{"formula": "Ge2SiN4", "sg": "I-42d, No. 122", "case": "-1% biaxial strain in the (001) plane", "xc": "GGA-PBEsol", "energy relative to the unstrained cell [meV/atom]": 1.919, "mean in-plane stress, positive in tension [GPa]": -2.769}
{"formula": "24R-SiC", "sg": "R3m", "case": "-0.75% uniaxial strain along [11-20]", "xc": "GGA-PBE", "volume [Å³/atom]": 10.4, "observed": "unstrained SiC (24-layer polytype, R3m): volume 10.37 Å³/atom (diffraction)"}
{"formula": "HfMoN2", "sg": "C2/m, No. 12", "xc": "PW91", "theoretical band gap [eV]": 0.00}
{"formula": "C", "sg": "Fd-3m", "xc": "PBEsol0", "theoretical smallest direct gap [eV]": 7.710, "observed": "smallest direct gap 7.35 eV (diamond)"}
{"formula": "Sr2ScNbO6", "sg": "P4/mmm, No. 123", "xc": "GGA-PBEsol", "lattice constant a [Å]": 4.027, "lattice constant c [Å]": 8.095, "density [g/cm³]": 5.175, "mean distance to the nearest neighbour [Å]": 2.124}
{"formula": "InAg3O2", "sg": "R-3m, No. 166", "xc": "r2SCAN+D3(BJ)-ATM", "remark": "without LO-TO splitting", "highest zone-center phonon frequency [cm-1]": 465}
{"formula": "AgCoAl", "sg": "I4mm, No. 107", "case": "+4.5% biaxial strain in the (001) plane", "xc": "GGA-PBEsol", "lowest optical phonon at the zone centre (negative if imaginary) [cm⁻¹]": 137.6}
{"formula": "Cs2MoNaF6", "sg": "Fm-3m", "case": "+2.4% biaxial strain in the (111) plane", "xc": "optB86b-vdW", "net magnetic moment [μB/atom]": 0.30}